DD-RSH-CAM run on BiGaO3 in R-3, N substituting for O, 1 in 24 finished: calculated max. energy gap near EF = 4.146 eV, calculated gap between the highest occupied and lowest unoccupied levels = 4.146 eV, net spin magnetic moment per cell = 1 μB, maximum atom-resolved spin moment = 0.763 μB
r²SCAN run on K2PtCl6-type Rb2HfCl6, Sc-for-Hf substitution (Sc_Hf), 1 of 4 replaced (remark: doubtful) finished: substitution energy = 2.13 eV
PBEsol run on Sc2NiAs, (010) film, about 9 Å thick (on the ordered crystal's own axes), with Pt for the outermost Ni finished: net magnetic moment μ = 0.09 μB/atom
optB88-vdW run on SrZn2Al6 in P4/mmm (remark: doubtful) finished: density of states within about 0.4 eV of the Fermi energy = 0.411 states/eV per atom
r²SCAN run on SrZrAs2O8 in C2/m (remark: doubtful) finished: mh* (harmonic average over directions) = 4.569 m0
PBEsol run on AgCoF4 in P2/m, Zn-for-Co substitution (Zn_Co), 1 of 4 replaced finished: substitution energy = -1.14 eV
PBEsol run on NiTaO4 in I41md, (110) surface, 11.6 Å film finished: valence band maximum below the vacuum level = 7.08 eV
r²SCAN run on WMo2CrN4 in P-6m2 finished: a = 2.806 angstrom, length of lattice vector c = 11.21 angstrom
r²SCAN+rVV10 run on TiTaAl in P63/mmc, (10-10) surface, 7.9 Å film finished: vacuum work function = 4.02 eV
HISS run on Pt2Al3 in P-3m1 finished: density of states within about 0.4 eV of the Fermi energy = 0.156 states/eV per atom
r²SCAN run on B4N3P in Amm2, Si substituting for P, 1 in 8 finished: a = 2.701 angstrom, cell length b = 5.552 angstrom, length of lattice vector c = 7.854 angstrom, average of the 4 shortest interatomic distances from the doping site = 1.857 angstrom, lattice volume change on a per-atom basis = 0.233 %
TM run on HfZrNi4 in F-43m, neutral antisite Hf on the Zr sublattice (Hf_Zr), 24-atom cell, chemical potentials of the pure elements (remark: doubtful: it includes the strain energy of another functional's geometry) finished: formation energy = -0.22 eV
PBEsol run on HfLi4Hg in C2/m finished: average bond length from Li to its 10 closest atoms = 2.914 angstrom
HSEsol run on cubic antiperovskite Ca3GeO in Pm-3m finished: calculated max. energy gap near EF = 0.552 eV, calculated gap between the highest occupied and lowest unoccupied levels = 0.552 eV; vs expt.: Ca3GeO (Imma): optical gap 0.8 eV (from a Tauc plot for a direct gap, at room temperature, by diffuse reflectance, on a pressed powder)
r²SCAN run on Zr2In9 in P-3, neutral vacancy on the Zr sublattice (V_Zr), 33-atom host supercell, In-rich regime finished: formation energy = -0.04 eV
PET-MAD-S 1.6 (machine-learned potential) run on BaAg4As2 in P4_2/mnm finished: bulk modulus B0 = 62 GPa